Benchmark for Cs3GeTe3 (C2/c)

Volume. Measurements give 43.44 Å³/atom (diffraction). Calculations give 46.29 Å³/atom with r2SCAN meta-GGA and 43.53 Å³/atom with r²SCAN+rVV10.